Computed values

Zr<sub>3</sub>N (space group R-3c, rhombohedral) (biaxial ε<sub>∥</sub> = -2.25%, (0001) plane) was studied in PET-OMAD-S (machine-learned potential), where its mean atomic volume equals 17.0 Å³/atom.
Within PET-OMat-S (machine-learned potential), CrMnSi<sub>2</sub> (space group Pmn2<sub>1</sub>, orthorhombic) is found to have a mean atomic volume of 11.9 Å³/atom.
Within GGA-PBE, ordered W<sub>0.25</sub>Mo<sub>0.75</sub>N (space group P-3m1, trigonal) (biaxial ε<sub>∥</sub> = +1%, (0001) plane) is found to have a mean atomic volume of 10.3 Å³/atom.
Within RPBE, Ta<sub>2</sub>O<sub>5</sub> (tantalum pentoxide) (space group Cmmm, orthorhombic) is found to have a mean atomic volume of 14.3 Å³/atom. Experimentally, Ta2O5 (Pmmm) has a volume of 12.73 Å³/atom (diffraction).
Within PBE+D3(BJ), CdCl<sub>2</sub> (cadmium chloride) (space group P-3m1, trigonal) is found to have a mean atomic volume of 25.2 Å³/atom. As measured, CdCl2 (R-3m) has a volume of 24.94 Å³/atom (diffraction).
Within PET-OMat-S (machine-learned potential), Pt<sub>2</sub>Ag<sub>2</sub>AlAs (space group P4mm, tetragonal) is found to have a mean atomic volume of 17.7 Å³/atom.
Within PET-OMat-S (machine-learned potential), RbP<sub>2</sub>BiSe<sub>6</sub> (space group P2<sub>1</sub>, monoclinic) is found to have a mean atomic volume of 30.7 Å³/atom.
Within GGA-PBEsol, rock-salt yttrium monosulfide (at a pressure of 6 GPa) is found to have a mean atomic volume of 19.3 Å³/atom. Measurements on YS (Fm-3m) at ambient pressure find a volume of 20.65 Å³/atom (diffraction).
CsTlBr<sub>3</sub> (space group Pm-3m, cubic) (+3% uniaxial strain parallel to [110]) was studied in PBE+D4, where its mean atomic volume equals 40.0 Å³/atom.
Within GGA-PBE, ordered Sn<sub>0.5</sub>Ge<sub>0.5</sub>Se<sub>2</sub> (space group I-4, tetragonal) is found to have a mean atomic volume of 32.0 Å³/atom.
Within PET-OMAD-S (machine-learned potential), Sc<sub>2</sub>TaBiN<sub>4</sub> (space group P-6m2, hexagonal) (-3% uniaxial strain parallel to [1-100]) is found to have a mean atomic volume of 11.8 Å³/atom.
Mn<sub>6</sub>FeNi<sub>7</sub> (space group P4/mmm, tetragonal) (biaxial ε<sub>∥</sub> = -4.5%, (001) plane) was studied in MEAM (force field), where its mean atomic volume equals 12.1 Å³/atom.